Simulation summary

At the r2SCAN level, the Cu_Pd defect (11-fold site) in Ca2Pd6Ga (space group C2/m) (1 of 24 replaced) shows a ΔE_sub of 0.49 eV. At the PBEsol level, the Ge_Al defect (site 4 of 7) in Ru2Pt5AgAl7 (space group Cm) (1 of 21 replaced) shows a ΔE_sub of 0.48 eV. According to rMS-RPBEl, the neutral As_P defect (site 4 of 5) in In3Al3P5As (space group Pmm2) (24-atom supercell, referenced to the pure elements) has a formation energy E_f of 0.15 eV. At the rVV10 level, an ultrathin sheet of LaH2Cl (space group R-3m) (number of layers: 2) shows a VBM depth below vacuum of 6.42 eV. According to r2SCAN+D3(BJ), the Ru_Pt defect in 1T-platinum disulphide (space group P-3m1) (1 of 9 replaced) has a cell parameter a of 3.558 Å, a unit-cell edge length c of 4.880 Å, an average bond length at the dopant site (6 nearest neighbors) of 2.368 Å and a volume change per atom of -3.712 %. According to SCAN+rVV10, ordered KTa0.5Nb0.5O3 (space group Fm-3m) has a formation enthalpy of -2.94 eV atom⁻¹. At the HSE06 level, perovskite YVO3 (space group Pnma) shows a computed largest gap near E_F of 2.372 eV, a computed energy of the lowest unoccupied state relative to the highest occupied state of 2.372 eV and a maximum local spin moment of 1.634 μ_B. Experiment gives YVO3 (Pnma) a band gap of 1.5 eV (orthorhombic perovskite, G-type spin and C-type orbital order, single crystal, 10 K, reflectivity with Kramers-Kronig analysis) and an ordered moment of 1.6 μB (distorted perovskite, below 71 K, for V, neutron scattering). According to r2SCAN, the I_Te defect in ordered PbS0.5Se0.25Te0.25 (space group P-1) (1 of 4 replaced) has a ΔE_sub of 0.19 eV. According to r2SCAN, the Mg_Pt defect (site 3 of 3) in platinous sulfide (PtS) (space group P42/m) (1 of 16 replaced) has a cell parameter a of 6.462 Å, a unit-cell edge length c of 6.668 Å, an average bond length at the dopant site (4 nearest neighbors) of 2.498 Å and a volume change per atom of 1.167 %. At the optB88-vdW level, the neutral Ca_i defect in CaC6 (space group P63/mmc) (42-atom cell, Ca-rich growth conditions) (remark: doubtful: it includes the strain energy of another functional's geometry) shows a formation energy E_f of 0.37 eV. According to PBEsol, the (010) facet of Y5ZrN6 (space group C2/m) (thickness t = 10.2 Å) has a workfunction of 2.54 eV. According to HISS, ordered Ba0.25Ca0.25Sr0.5Cd (space group Pm) has a computed band gap of 0.00 eV. At the rMS-RPBEl level, a (010) surface slab of V2FePt3 (approximately 11 Å in thickness, {110}-oriented with respect to the parent tetragonal axes) (remark: not the ground state; doubtful) shows a density of electronic states g(E) within roughly 0.2 eV on either side of the Fermi level of 0.840 states/eV per atom, a DOS spin polarization near E_F of -19.44 % and a maximum local spin moment of 2.780 μ_B. At the DSH level, the Zr_Mg defect in spinel dimagnesium silicate (1 of 8 replaced) shows a computed largest gap near E_F of 5.461 eV and a computed energy of the lowest unoccupied state relative to the highest occupied state of 3.332 eV. Experiment gives undoped Mg2SiO4 (forsterite, Pnma) a band gap of 8.7 eV (300 K, normal-incidence specular reflectance). At the GAM level, NiIn3 (space group P42/mnm) (remark: doubtful: it includes the strain energy of another functional's geometry) shows a formation enthalpy of 0.06 eV atom⁻¹. At the r2SCAN+SOC level, the neutral Vac_Mo defect (next to 3 S and 3 Se) in ordered MoS0.5SeTe0.5 (space group P3m1) (24-atom simulation cell) (remark: doubtful) shows a net μ_spin per cell of 0.418 μ_B, a maximum local spin moment of 0.275 μ_B and a magnitude of the largest atomic orbital magnetic moment of 0.017 μ_B.